Computed values

r²SCAN gives In5AsSb4 [I-4] a volume of 33.8 Å^3/atom.
PET-MAD-S 1.6 (machine-learned potential) predicts that Hf2Ir [I4/mcm, no. 140] (remark: without LO-TO splitting) has a highest-frequency Γ mode without LO–TO splitting of 189 cm⁻¹.
r²SCAN predicts that Ba4P2ClBr [P2/m, no. 10] has a static dielectric constant κ of 14.1.
DFT-LDA gives CsVTe2 [C2/c] a total magnetic moment per atom of 0.37 Bohr magnetons per atom.
HSE predicts that HfNiCuIn [F-43m, no. 216] (-2% equibiaxial strain in (001)) has a lowest zone-center optical phonon frequency (negative if imaginary) of 133.9 cm⁻¹.
r²SCAN predicts that Ga5P3AsSb [R3m] (on the lattice of In5P3AsSb) has a mean NN distance of 2.574 Å and a mean distance d_avg of the 4 nearest atoms from the Ga site of 2.634 Å.
PBEsol+D3 gives MgZn2O3 [Immm, no. 71] (remark: doubtful: it relaxed to a cell whose proportions differ from the given one's by over 8%) a ΔHf of -1.73 eV per atom.
PET-OMat-S (machine-learned potential) gives Hf2ZrNbN4 [P4mm, no. 99] an elastic constant C44 of 87.56 GPa, a Voigt-Reuss-Hill Poisson ratio ν_VRH of 0.285, a longitudinal sound velocity vl (polycrystalline) of 6.326 km/s, a polycrystalline transverse sound velocity of 3.469 km/s and a ΘD (elastic) of 507.9 K.
r²SCAN predicts that MnAl [Cmcm, no. 63] has an electronic DOS in a window of about ±0.2 eV centered on the Fermi energy of 0.527 states/eV per atom, a mean magnitude of the group velocity on the Fermi surface of 5.142 10⁵ m/s, a near-EF spin polarization of -38.71 % and a maximum local spin moment of 3.365 Bohr magnetons. In the lab, MnAl (τ, P4/mmm) shows an ordered moment of 1.94 μB (for Mn).
r²SCAN predicts that Mo4WRu3 [I4/mmm, no. 139] (using the Ta4WRu3 cell parameters) has an electronic DOS in a window of about ±0.2 eV centered on the Fermi energy of 1.303 states/eV per atom.
optB88-vdW gives Pb3GeSn2 [P3m1] a volume of 38.4 Å^3/atom.
r²SCAN gives Ni3In2Se2 shandite (-2.25% equibiaxial strain in (11-20)) a cell parameter a of 5.359 Å, a lattice parameter c of 13.84 Å, a ρ_calc of 7.980 g/cc, a mean NN distance of 2.387 Å, a shortest Ni–neighbor distance in the first coordination shell of 2.246 Å and a longest Ni–X distance (X = first-shell neighbor) of 2.261 Å. As measured, unstrained Ni3In2Se2 (R-3m) has a = 5.42, c = 14.214 Å (powder XRD).
WC gives YFe2Ga2C [P4/mmm, no. 123] (-3% equibiaxial strain in (001)) an electronic DOS in a window of about ±0.2 eV centered on the Fermi energy of 0.561 states/eV per atom.
r²SCAN gives MgCdZn2Te4 [I-42m] a lowest zone-center optical phonon frequency (negative if imaginary) of 48.83 cm⁻¹, an average lattice thermal conductivity at 300 K of 6.649 W m⁻¹ K⁻¹, a 300 K lattice thermal conductivity (LTC) transverse to the c axis of 6.848 W m⁻¹ K⁻¹, a c-axis phonon thermal conductivity κph at T = 300 K of 6.250 W m⁻¹ K⁻¹ and a direction-averaged lattice contribution to the thermal conductivity at 300 K with every element isotopically pure of 6.827 W m⁻¹ K⁻¹.
PET-OMAD-S (machine-learned potential) predicts that In5P3Sb2 [I-4m2, no. 119] has a volume of 28.8 Å^3/atom.
HSE predicts that PtCu [P63/mmc] has a computed energy band gap of 0.00 eV.
GGA-PBEsol predicts that TaCuGe [P63/mmc, no. 194] (using the ZrCuGe cell parameters) has a lowest zone-center optical phonon frequency (negative if imaginary) of 81.45 cm⁻¹.
PET-OMat-S (machine-learned potential) gives NbRu5Al4 [P4/mmm] (remark: without LO-TO splitting) a highest-frequency Γ mode without LO–TO splitting of 337 cm⁻¹.
HSE06+D3 predicts that YSeI [Pmmn, no. 59] (-1% equibiaxial strain in (001)) has a lowest zone-center optical phonon frequency (negative if imaginary) of 41.05 cm⁻¹.
WC gives ScTi2B4 [Immm, no. 71] an electronic DOS in a window of about ±0.2 eV centered on the Fermi energy of 0.472 states/eV per atom.
OFR2 gives WMn2Ga [Fm-3m, no. 225] a ΔHf of -0.09 eV per atom.
r2SCAN+SOC predicts that Hf2ZrCN2 [Fmmm, no. 69] has an electronic DOS in a window of about ±0.4 eV centered on the Fermi energy of 0.223 states/eV per atom.
r²SCAN predicts that B19 TiPt [Pmma] has a cell parameter a of 4.603 Å, a length of lattice vector b of 2.758 Å, a lattice parameter c of 4.855 Å, a ρ_calc of 13.09 g/cc and a mean NN distance of 2.739 Å. In the lab, it shows a = 4.59 Å (powder, X-ray diffraction, on the paper's own axes).
MACE-MPA-0 (machine-learned potential) predicts that AgMnO2 [C2/m, no. 12] (remark: not the ground state) has a volume of 13.4 Å^3/atom.
GGA-PBEsol predicts that Mg6ZrO8 [Fm-3m, no. 225] has a static dielectric constant κ of 12.5.
GAM gives Rb4SSe [P4/mmm, no. 123] (-1% equibiaxial strain in (001)) a volume of 42.3 Å^3/atom.
GGA-PBEsol gives MgCdAs4 [F222, no. 22] (1/1 superlattice) (remark: doubtful) an effective mass of electrons of 0.14 m₀.
r²SCAN gives Ti4ZnC2Sb [P-6m2, no. 187] (using the Ti4AuC2Sb cell parameters) a mean NN distance of 2.319 Å and a mean distance d_avg of the 12 nearest atoms from the Zn site of 3.002 Å.
MACE-MPA-0 (machine-learned potential) gives Zr4GeSi [I422, no. 97] a lowest zone-center optical phonon frequency (negative if imaginary) of 100.7 cm⁻¹.
r²SCAN predicts that α-Mg (uniaxial [11-20] strain of -1.2%) has an electronic DOS in a window of about ±0.2 eV centered on the Fermi energy of 0.362 states/eV per atom, a mean magnitude of the group velocity on the Fermi surface of 9.302 10⁵ m/s, an orientationally averaged unscreened plasma frequency of 7.366 eV, a ρ0λ averaged over transport directions of 10.57 10⁻¹⁶ Ω m², an E(ε) − E(0) of 0.527 meV per atom and a longitudinal stress in uniaxial tension (+) or compression (−) of -0.734 GPa.
r²SCAN predicts that MnHfO3 [R-3, no. 148] (using the MnPtO3 cell parameters) has a computed minimum direct band gap of 2.987 eV.
MACE-MPA-0 (machine-learned potential) gives LaHg3Al [I4mm] (on the lattice of LaZn3Al) a lowest zone-center optical phonon frequency (negative if imaginary) of 34.98 cm⁻¹.